In experiments on ZnTa2O6 (Pbcn), the static permittivity is 38 (ceramic, microwave frequency). HSEsol predicts that ZnTa2O6 (space group P42/mnm) has a static dielectric constant κ of 35.
As measured, Si3N4 (Fd-3m) has a = 7.8 Å (γ, powder, X-ray diffraction). r2SCAN-L gives gamma-Si$_3$N$_4$ a unit-cell parameter a of 7.739 angstrom.
Experiment gives TlAgTe2 (I-4m2) a volume of 29.23 Å³/atom (diffraction). r²SCAN predicts that TlAgTe2 (space group I-4m2) has an atomic volume of 30 Å³/atom.
Experimentally, CaSnO3 (Pnma) has a = 3.93 Å (perovskite, cubic or pseudocubic cell, on the paper's own axes). vdW-DF-cx predicts that perovskite CaSnO$_3$ has a unit-cell parameter a of 5.698 angstrom, a b lattice parameter of 7.899 angstrom and a c lattice constant of 5.513 angstrom.
As measured, Cu3NbS4 (P-43m) has a volume of 20.80 Å³/atom (294 K, diffraction). revPBE+D3 predicts that sulvanite Cu$_3$NbS$_4$ has an atomic volume of 19 Å³/atom.
In the lab, SmS (Fm-3m) shows a smallest direct gap of 0.4 eV (black (divalent) phase, single crystal, 295 K, reflectivity with Kramers-Kronig transformation). B3LYP predicts that NaCl-type SmS (4f electrons in the valence) has a computed minimum vertical gap between the valence and conduction bands of 0.73 eV.
Measurements on NH6AsO4 (I-42d) find a = 7.694, c = 7.718 Å (tetragonal, paraelectric). r2SCAN+D3 gives KDP-type NH$_6$AsO$_4$ a unit-cell parameter a of 7.571 angstrom and a c lattice constant of 7.652 angstrom.
As measured, HoVO4 (I41/amd) has a = 7.122, c = 6.289 Å (tetragonal zircon type, 300 K, powder XRD). revPBE predicts that zircon-type HoVO$_4$ has a unit-cell parameter a of 7.220 angstrom and a c lattice constant of 6.324 angstrom.
Measurements on Y3Fe5O12 (Ia-3d) find a C44 of 76.4 GPa (garnet, single crystal, 298 K, adiabatic). HSE gives yttrium iron garnet (Y$_3$Fe$_5$O$_{12}$) a second-order elastic constant C$_{33}$ of 270 GPa, a second-order elastic constant C$_{44}$ of 78.6 GPa and a second-order elastic constant C$_{66}$ of 78.6 GPa.
r2SCAN+D3 predicts that HoRh (space group Pm-3m) (remark: 4f moments left out) has a spin moment of rhodium of 0.00 μB.
In the lab, Lu5Ge3 (P63/mcm) shows a formation enthalpy of -745 kJ/mol (give or take 0.023, at 298 K). revPBE gives Lu$_5$Ge$_3$ (lutetium germanide) (space group No. 193) an enthalpy of formation of -0.8 eV per atom.
r2SCAN+D4 gives defect chalcopyrite ZnGa$_2$Se$_4$ (space group No. 82) an enthalpy of formation of -0.8 eV per atom.